DFT results

Formula & Space group & System & observed & Functional & Remark & Result \\
\hline
Sc2InAl & P4/mmm & - & - & WC & - & DOS near EF (about ±0.4 eV) 0.852 states/eV per atom \\
Na2TeSOF4 & Cm & - & - & DFT-r2SCAN & - & mh* (harmonic average over directions) 3.148 m_e \\
Ca2SeH2 & I4/mmm & - & - & PET-OMAD-S (machine-learned potential) & - & bulk modulus B0 59 GPa \\
InLuSi2O7 & C2 & - & - & DFT-r2SCAN & - & lowest zone-centre optic mode frequency (negative when imaginary) 98.48 cm⁻¹; mean electronic dielectric constant ε∞ 3.168; n_avg (long-wavelength limit, mean over directions) 1.780 \\
Sb2S2Se & R-3m & - & - & r2SCAN+D3(BJ) & doubtful & mh* (harmonic average over directions) 0.806 m_e \\
CdSr2BaTe4 & Cmmm & - & - & PET-OMat-S (machine-learned potential) & - & Hill shear modulus 14.87 GPa; Young's modulus (Voigt–Reuss–Hill average) 38.74 GPa; Hill-averaged Poisson ratio 0.303; polycrystalline longitudinal sound velocity 3.175 km s⁻¹; polycrystalline transverse sound velocity 1.688 km s⁻¹; elastic Debye temperature θD 168.2 K \\
TaRhCo & P63/mmc & +3% biaxial strain in the (0001) plane & - & DFT-HSE06 & - & computed band gap Eg 0.00 eV \\
Zr6FeIn2 & P-62m & - & - & OFR2 & - & computed band gap Eg 0.00 eV \\
Zr2S & P63/mmc & - & - & DFT-r2SCAN & without LO-TO splitting & highest optical phonon frequency at Γ 317 cm⁻¹ \\
Co5Si & Amm2 & - & - & DFT-HSE06 & - & maximum spin magnetic moment on a single atom 2.087 μB \\
Sc2HfInC & P4/mmm & +1% uniaxial strain along [110] & - & HISS+SOC & - & DOS near EF (about ±0.2 eV) 0.320 states/eV per atom; strain energy per atom 1.321 meV/atom; uniaxial stress σ (positive in tension) 2.287 GPa \\
Y3Co2Ga & P4/mmm & on the lattice of Sc3Co2Ga & - & DFT-PBEsol & without LO-TO splitting & highest optical phonon frequency at Γ 249 cm⁻¹ \\
ScCsSe2 & R-3m & - & - & SevenNet-l3i5 (machine-learned potential) & - & volume 29.8 Å^3/atom \\
ScIr3 & Pm-3m & on the lattice of TiIr3 & - & DFT-HSE06 & - & computed band gap Eg 0.00 eV \\
CaTiPt2Al & I-4m2 & - & - & HISS & - & DOS near EF (about ±0.2 eV) 0.570 states/eV per atom \\
ZnHgCd2S4 & P-4m2 & - & - & Stillinger-Weber (force field) & - & Hill shear modulus 32.09 GPa; Young's modulus (Voigt–Reuss–Hill average) 83.32 GPa; C11 123.1 GPa; C12 37.13 GPa; C13 49.37 GPa; C33 102.6 GPa \\
Mn2YbSb2 & P-3m1 & - & - & vdW-DF2 & 4f moments left out & magnetization M 0.00 μB/atom \\
AgCeO & P4/nmm & - & - & DFT-PBEsol & without LO-TO splitting & highest optical phonon frequency at Γ 445 cm⁻¹ \\
Pd2SrBaAs2 & P-3m1 & - & - & MACE-MPA-0 (machine-learned potential) & - & bulk modulus B0 62 GPa \\
wurtzite CdTe & P63mc & +1% uniaxial strain along [0001] & unstrained CdTe (F-43m): highest zone-centre phonon 141 cm⁻¹ (Raman scattering) & CHGNet 0.3.0 (machine-learned potential) & without LO-TO splitting & highest optical phonon frequency at Γ 104 cm⁻¹ \\
SnAgSb & F-43m & - & - & DFT-HSE06 & without LO-TO splitting & highest optical phonon frequency at Γ 107 cm⁻¹ \\
Ga3P2Sb & Imm2 & - & Ga3P2Sb (alloy, F-43m): band gap 1.65 eV (film) & DFT-HSE06 & - & computed Eg (direct) 1.482 eV \\
Au3Sb & I4/mmm & - & - & MS-PBEl & - & formation energy from the elements 0.04 eV per atom \\
Sn4SSe7 & P3m1 & - & - & DFT-HSE06 & - & computed band gap Eg 0.92 eV \\